LDA predicts that MoO2 [#225] has a theoretical bandgap of 0.00 eV.
MACE-MPA-0 (machine-learned potential) gives CaAgMgSi2 [#119] a B0 of 64 GPa.
HSE06 predicts that W2IrNiCu2Al2 [#115] (on the lattice of Ti2IrNiCu2Al2) has a mean density of states in a window of roughly ±0.2 eV centred on EF of 0.522 states/eV per atom.
G0W0+BSE gives HfO2 [#31] (+2.25% shear strain between [100] and [010]) a binding energy of the lowest Q = 0 exciton of 0.582 eV and a real part of the complex refractive index at 589 nm with excitonic effects of 2.208. In experiments on unstrained HfO2 (phase not stated), the refractive index is 1.95 (infrared).
HSE06 gives K2NaSbS2Se2 [#42] (remark: doubtful: it includes the strain energy of another functional's geometry) a mixing enthalpy with respect to Fmm2 Na3SbS2Se2 and Fmm2 K3SbS2Se2 of -0.318 meV atom⁻¹.
MACE-MPA-0 (machine-learned potential) predicts that Ta3Ru4Cu [Pmmm] (+1.5% uniaxial strain along [001]) (remark: without LO-TO splitting) has a highest phonon wavenumber at q = 0 (without LO–TO splitting) of 221 cm⁻¹.
Stillinger-Weber (force field) predicts that CdZnSeTe [#156] (-4.5% biaxial strain in the (0001) plane) has an E_strain of 42.10 meV atom⁻¹ and an average in-plane normal stress (+ tensile, − compressive) of -6.175 GPa.
PBEsol predicts that Mg2HfTiO6 [R3] (-1.5% uniaxial strain along [0001]) has a static dielectric constant ε0 of 21.8.
BLYP gives CoCN2 [P63/mmc] a mean density of states in a window of roughly ±0.4 eV centred on EF of 0.446 states/eV per atom.
PBEsol predicts that BeHg2ZnTe4 [#25] has a theoretical bandgap of 0.42 eV.
r2SCAN gives CsInS2 [#166] an average electron effective mass of 0.24 m_0.
PBEsol+D3(BJ) predicts that rock-salt NaBr has a volume of 24.5 Å^3/atom. In the lab, it shows a volume of 26.64 Å³/atom (diffraction).